With DFT-PBEsol, we obtain for RuRh5 (Cmmm, no. 65) a lowest optical phonon at the zone centre (negative if imaginary) of 160.4 cm⁻¹.

Calculations on BaBi2O4 (C2/m) (+1.2% biaxial strain in the (100) plane) with PET-OMAD-S+D3(BJ) (machine-learned potential) yield a volume of 17.8 Å³/atom.

With DFT (r2SCAN), we obtain for Ta3Ru4Cu (Pmmm, no. 47) (+3% axial strain in the [001] direction) a longest distance from Cu to its first shell of neighbours of 3.185 Å and a mean transverse strain of -0.874 %.

Calculations on Sc3YO6 (R-3) with r2SCAN+D3(BJ) yield a volume of 12.6 Å³/atom.

Calculations on MgTiAu2Si2 (P-6m2, no. 187) with PBEsol+DMFT yield a largest lasting moment of a d shell in the paramagnet of 0.234 μB, a largest instantaneous moment of a d shell of 1.643 μB and a mass enhancement of the quasiparticles of 1.205.

Calculations on HfTe2 (I4/mmm) with hybrid DFT (HSE06) yield a density of states within about 0.2 eV of the Fermi level of 0.954 states/eV per atom.

Calculations on CaVBr5Cl (P1) with r2SCAN+rVV10 yield a lowest optical phonon at the zone centre (negative if imaginary) of 24.15 cm⁻¹.

Calculations on Ti3Ru (Cmcm, no. 63) with SCAN yield a density of states within about 0.2 eV of the Fermi level of 0.883 states/eV per atom and an energy relative to the Immm structure of 47.88 meV/atom.

Calculations on MgScIrNi (F-43m, no. 216) with DFT-PBEsol yield a bulk modulus of 138 GPa.

With PET-OMat-S (machine-learned potential), we obtain for ScSnTe (P4/nmm, no. 129) a lowest optical phonon at the zone centre (negative if imaginary) of 28.35 cm⁻¹.

Calculations on Sc3BiSeTe5 (Cm, no. 8) with vdW-DF2 yield a volume of 34.0 Å³/atom.

Calculations on CuYSe2 (P3m1) with DFT (r2SCAN) (remark: doubtful: two programs disagree under PBEsol) yield a lattice constant c of 7.002 Å.

With hybrid DFT (HSE06), we obtain for CuSbSn (P4/nmm, no. 129) a theoretical band gap of 0.00 eV.

With hybrid DFT (HSE06), we obtain for BeSiBi2 (I-42d, no. 122) a formation energy of 0.27 eV/atom.

Calculations on GaAl3B2As6 (P3m1, no. 156) with PET-OMAD-S (machine-learned potential) yield a lowest optical phonon at the zone centre (negative if imaginary) of 43.26 cm⁻¹, a mean lattice thermal conductivity at 300 K of 19.71 W/(m K), a lattice thermal conductivity across the c axis at 300 K of 22.32 W/(m K), a lattice thermal conductivity along the c axis at 300 K of 14.48 W/(m K) and a mean lattice thermal conductivity at 300 K with a single isotope of each element of 19.95 W/(m K).

Calculations on Ti6P (P-31m) with DFT-PBEsol yield a formation energy of -0.24 eV/atom.

Calculations on Ru (-1.5% axial strain in the [11-20] direction) with DFT-PBEsol yield a lowest optical phonon at the zone centre (negative if imaginary) of 197.7 cm⁻¹.

With PET-OMat-S (machine-learned potential), we obtain for Cr2RhAu5 (I4/mmm) a lowest optical phonon at the zone centre (negative if imaginary) of 53.07 cm⁻¹.

With SG4, we obtain for BaMg2Cu2 (I4/mmm, no. 139) (-0.75% axial strain in the [001] direction) a volume of 22.8 Å³/atom.

With hybrid DFT (HSE06), we obtain for HfSnO4 (Cmmm) (remark: doubtful: it includes the strain energy of another functional's geometry) a formation energy of -2.64 eV/atom.

Calculations on Au5InP (P4/mmm, no. 123) with PET-OMat-S (machine-learned potential) yield a formation energy of 0.02 eV/atom.

With GAM, we obtain for Ti2Ag (I4/mmm, no. 139) (+2% axial strain in the [100] direction) (remark: without LO-TO splitting) a highest zone-center phonon of 305 cm-1.

Calculations on NbCrCo (Imma) (at 6 GPa) with DFT-PBEsol yield a density of states within about 0.2 eV of the Fermi level of 1.326 states/eV per atom.

As measured, TiO2 (Pbcn) has an optical gap of 3.18 eV (nanostructure, roughly, taken as an indirect gap, at an unstated temperature, by EELS and diffuse reflectance, on a nanocrystalline powder). With MVS, we obtain for TiO2-II (Pbcn) (-0.5% biaxial strain in the (001) plane) a theoretical band gap of 3.13 eV.